First-principles data

vdW-DF2 predicts that Zr2SnPtS8 [C2/m, No. 12] ((100) in-plane biaxial strain of +2.4%, no out-of-plane cell relaxation) has a theoretical lowest direct bandgap of 0.595 eV. B3PW91 gives HfSSe [P3m1, No. 156] a theoretical lowest direct bandgap of 2.810 eV. HSE03 gives Ba2SnTiO6 [Pmm2, No. 25] (at 3 GPa) a theoretical lowest direct bandgap of 3.761 eV. mBJ gives Cd3Hg2Se5 [I-4m2, No. 119] a theoretical lowest direct bandgap of 1.102 eV. LDA gives Zn2SSe [P3m1, No. 156] ((0001) in-plane biaxial strain of -3.6%, no out-of-plane cell relaxation) a theoretical lowest direct bandgap of 1.460 eV. SCAN predicts that ZnHgCl4 [P-4m2, No. 115] has a theoretical lowest direct bandgap of 2.610 eV. HSEsol gives Sr3HfTi2O9 [P4/mmm, No. 123] ((001)-plane biaxial strain: +1%) a theoretical lowest direct bandgap of 3.486 eV. HSE06 predicts that LaAlO3 [P3m1, No. 156] (keeping the LaScO3 lattice) has a theoretical lowest direct bandgap of 3.363 eV. In experiments on unstrained LaAlO3 (R-3c), the band gap is 5.6 eV (single crystal, optical measurement).